DFT results

crystal & space group & measured & functional & remark & average volume per atom [A^3/atom] \\
\hline
InAl2GaP3As & Pm & - & PET-OMat-S (machine-learned potential) & - & 22.8 \\
In$_2$BiO$_2$ & Fmmm, no. 69 & - & LDA & - & 18.4 \\
BaLa$_4$ & I4/mmm, no. 139 & - & r2SCAN & - & 40.9 \\
titanium monoselenide & Cmme, no. 67 & TiSe (P63/mmc): volume 17.06 Å³/atom (diffraction) & rev-vdW-DF2 & doubtful: it relaxed to a cell whose proportions differ from the given one's by over 8% & 18.2 \\
La2Lu2Te2SeS & P2/m & - & HSE06 & - & 27.3 \\
V8Ga4BC3 & R3m & - & r2SCAN & - & 11.9 \\
Ti$_2$CoIn & C2/m, no. 12 & - & PBEsol & - & 16.3 \\
LaScPt$_2$O$_8$ & P$\bar{1}$, no. 2 & - & SevenNet-l3i5 (machine-learned potential) & doubtful: it relaxed to a cell whose proportions differ from the given one's by over 8% & 14.2 \\
Ge3Sn2Pb3 & Fmm2 & - & r2SCAN & - & 32.6 \\
La$_6$In$_2$Al & P$\bar{6}$2m, no. 189 & - & PET-MAD-S 1.6 (machine-learned potential) & - & 33.1 \\
In4Al5GaAs8Bi2 & C2 & - & r2SCAN & - & 26.7 \\
Ta$_4$NbC$_4$ & I4/m, no. 87 & - & PET-OMat-S (machine-learned potential) & - & 12.3 \\